Computed values

Compound; Symmetry; System; Functional; Result; measured
TlAg6F12; R-3; -; DFT-r2SCAN; volume per atom 15 Å3/atom; -
ZnBeGe2N4; I-4, No. 82; -; DFT-r2SCAN; "aa component of the lattice thermal conductivity tensor at 300 K (BTE with r2SCAN force constants) 47.41 W m-1 K-1; κ_lat,b (300 K, BTE, r2SCAN) 47.41 W m-1 K-1; c-axis κ_lat at 300 K from first-principles Boltzmann transport (r²SCAN) 57.75 W m-1 K-1; Λ_50 at 300 K (phonon BTE, r2SCAN) 203.5 nm; directionally averaged lattice thermal conductivity κ_l at 300 K for a monoisotopic composition (Peierls–Boltzmann equation, r2SCAN) 60.06 W m-1 K-1; r2SCAN BTE 4ph share of heat-carrying phonon scattering at T = 300 K 2.2 %"; -
Dy2CuS; Cmcm, No. 63; -; phonons alone in r2SCAN, at 300 K; "r2SCAN electron mean free path at 300 K, including any spin-orbit correction 5.9 nm; phonon-limited electrical resistivity at 300 K 36.46 μΩ cm"; -
Zr3PbN (131) surface; Cmcm, No. 63; -; DFT-r2SCAN; γ_surf 1.5 J m-2; -
Pd2InAl; Fm-3m; -; DFT-r2SCAN; "transparency bandwidth above the lowest plasmon energy 0.00 eV; energy width of the hyperbolic regime 0.00 eV; chroma C* 36; L* value 67.1; CIELAB a* 36; yellowness (b*) 1"; -
orthorhombic SrGe2; -; -; r2SCAN+rVV10; volume per atom 27 Å3/atom; SrGe2 (P-3m1): volume = 25.11 Å³/atom (diffraction)
Cu3V4O12; Im-3, No. 204; -; DFT-r2SCAN; "maximum atomic magnetic moment μ_max 0.47 μB; saturation magnetization 0.06 T; magnitude of the spin polarisation of the Fermi-level density of states 100 %"; -
BaMg4Si2; Cmmm; -; r2SCAN, with independent particles; "thin-film extinction coefficient (k) at λ = 193 nm 1.68; film RI at 193 nm 0.59"; -
Sc3ZrO; P4/mmm; -; r2SCAN+rVV10; "maximum atomic magnetic moment μ_max 1.00 μB; saturation magnetization 0.00 T; magnitude of the spin polarisation of the Fermi-level density of states 0.00 %; lowest energy among non-FM spin configurations, referenced to FM -34 meV per magnetic atom"; -
Al5Sb3Te3; Pmm2, No. 25; -; Slack's formula on r2SCAN's elastic constants; lattice thermal conductivity at 300 K from the Slack model 3.2 W m-1 K-1; -
CuCd2GaSe4 (110) surface; I-42m, No. 121; -; DFT-r2SCAN; γ_surf 0.4 J m-2; -
Sr3AlAs3; Cmce, No. 64; -; r2SCAN+rVV10; largest eigenvalue of κ_lat (r2SCAN, phonon BTE, T = 300 K) 2.09 W m-1 K-1; -
Pd4Sn; I4/m, No. 87; -; DFT-r2SCAN; "mass per unit volume 11.47 g cm⁻³; energy above the convex hull of competing phases 2 meV/atom; cohesive energy 4.34 eV per atom; Fermi-level density of states 0.44 per eV per atom"; -
Mn5O8; C2/m; gap: HSE06, wavelength: 589, thickness: 50; r2SCAN+U with independent particles and HSE06's gap; "spread in the absorption edge across light polarizations 0.32 eV; abs. coeff. (589 nm) 0.00 per μm; photovoltaic efficiency limit for an absorber thickness of 50 nm 6.0 %; IPA optical dielectric constant 6.08"; -
Li2MgSi; P-43m, No. 215; -; DFT-HSE06; "κ_ph at 300 K along the most thermally conductive direction, from the BTE at the HSE06 level 3.38 W m-1 K-1; HSE06 isotope effect P = κ_pure/κ_nat − 1 on the lattice thermal conductivity at 300 K 0.83 %"; -
CdAuO2; P-1, No. 2; -; HSEsol; volume per atom 14 Å3/atom; -
mullite-type Bi2Al4O9; -; -; DFT-HSE06; "calculated smallest direct band-gap energy E_g,dir 4.19 eV; mass per unit volume 6.21 g cm⁻³; energy above the convex hull of competing phases -27 meV/atom"; density = 6220 kg/m³
AgMg2InS4; Pmn21, No. 31; -; DFT-HSE06; calculated smallest direct band-gap energy E_g,dir 2.90 eV; -
HgZnS2; P-4m2, No. 115; -; DFT-HSE06; calculated band gap E_g 1.6 eV; -
LiCrMo2O8; P-1; -; r2SCAN+U, with HSE06's ε∞; static dielectric constant 9; -
BaSrMgTeO6; F-43m, No. 216; -; DFT-HSE06; net spin moment 0.0 Bohr magnetons per atom; -
Al2(C8H22N2)(PO4)2F2; P-1; -; r2SCAN+D4; volume per atom 9 Å3/atom; volume = 9.65 Å³/atom (293 K, diffraction)
Bi3RuO7; C2221, No. 20; -; DFT-HSE06; calculated smallest direct band-gap energy E_g,dir 1.10 eV; -
L21 Rh2CuSn; -; -; DFT-r2SCAN; net spin moment 0.0 Bohr magnetons per atom; -